Calculated properties

Calculations on MnFePt2 (I-4m2) (-1.5% uniaxial strain along [001]) with DFT-PBE yield a mean atomic volume of 14 Å³ per atom.
Calculations on D022 VNi₃ (at a pressure of 6 GPa) with DFT-PBE yield a mean atomic volume of 11 Å³ per atom. Experimentally, VNi3 (I4/mmm) at ambient pressure has a volume of 11.14 Å³/atom (diffraction).
Calculations on monoclinic ordered Ge₀.₁₈₇₅Si₀.₈₁₂₅ (Cm) (uniaxial strain ε = +1% along [100]) with SevenNet-0 (machine-learned potential) yield a mean atomic volume of 21 Å³ per atom.
Calculations on rhombohedral Al₆InN₇ (R3̄m) with PET-OMat-S (machine-learned potential) yield a mean atomic volume of 9 Å³ per atom.
With MACE-MPA-0 (machine-learned potential), we obtain for rhombohedral Ca₃BiPO₈ (R3m) a mean atomic volume of 14 Å³ per atom.
With DFT (r2SCAN), we obtain for B2 YZn a mean atomic volume of 23 Å³ per atom. When YZn (Pm-3m) is measured, the volume is 22.90 Å³/atom (diffraction).
Calculations on cubic perovskite barium germanate (Pm3̄m) (C2/m before relaxation) with DFT (r2SCAN) yield a mean atomic volume of 12 Å³ per atom.
Calculations on orthorhombic Cs₂SnGeBr₃Cl₃ (Pmmm) ((001) biaxial strain, ε = +1.5%) with DFT-PBEsol yield a mean atomic volume of 34 Å³ per atom.
With DFT-PBE, we obtain for monoclinic Ba₃Cd₂Sb₄ (C2/m) a mean atomic volume of 36 Å³ per atom. In the lab, Ba3Cd2Sb4 (C2/m) shows a volume of 34.31 Å³/atom (120 K, diffraction).
With PET-OMat-S (machine-learned potential), we obtain for trigonal Y₂InGa₃N₆ (P31m) a mean atomic volume of 15 Å³ per atom.
With DFT-PBEsol, we obtain for orthorhombic Ba₂CdHgTe₄ (Pmn2₁) a mean atomic volume of 37 Å³ per atom.
With DFT-PBEsol, we obtain for B1 yttrium bismuthide a mean atomic volume of 30 Å³ per atom.
With vdW-DF-C09, we obtain for orthorhombic Au₂Se₃ (gold(III) selenide) (Fdd2) (remark: doubtful: it relaxed to a cell whose proportions differ from the given one's by over 8%) a mean atomic volume of 23 Å³ per atom.
Calculations on Sn6C5Ge (Pmm2) with DFT-PBEsol yield a mean atomic volume of 18 Å³ per atom.
Calculations on TiSi2O6 (C222) with DFT (r2SCAN) yield a mean atomic volume of 16 Å³ per atom.
With DFT-PBEsol, we obtain for antifluorite K2PtCl6 (Fm-3m) a mean atomic volume of 25 Å³ per atom. In the lab, it shows a volume of 25.69 Å³/atom (293 K, diffraction).
With DFT-PBE, we obtain for orthorhombic MgV₂O₄ (Imma) a mean atomic volume of 11 Å³ per atom. In experiments on MgV2O4 (Fd-3m), the volume is 10.66 Å³/atom (diffraction).
Calculations on orthorhombic AgLiTa₂S₆ (Cmmm) with DFT (r2SCAN) yield a mean atomic volume of 20 Å³ per atom.
With PBE+D4, we obtain for orthorhombic Al₃N₂P (Amm2) (remark: doubtful: it relaxed to a cell whose proportions differ from the given one's by over 8%) a mean atomic volume of 17 Å³ per atom.
With DFT-PBEsol, we obtain for CaTiMoO6 (P312) a mean atomic volume of 12 Å³ per atom.
With DFT-PBEsol, we obtain for cubic CuZr (Pm3̄m) a mean atomic volume of 17 Å³ per atom.
With DFT-PBE, we obtain for Sr2SCl2 (Ibam) a mean atomic volume of 34 Å³ per atom.
Calculations on 6H-SiC (P63mc) (started as P63mc) with DFT-PBEsol yield a mean atomic volume of 10 Å³ per atom. In the lab, it shows a volume of 10.36 Å³/atom (6-layer polytype, diffraction).
With DFT-PBE, we obtain for tetragonal Cu₂NCl (P4̄m2) a mean atomic volume of 15 Å³ per atom.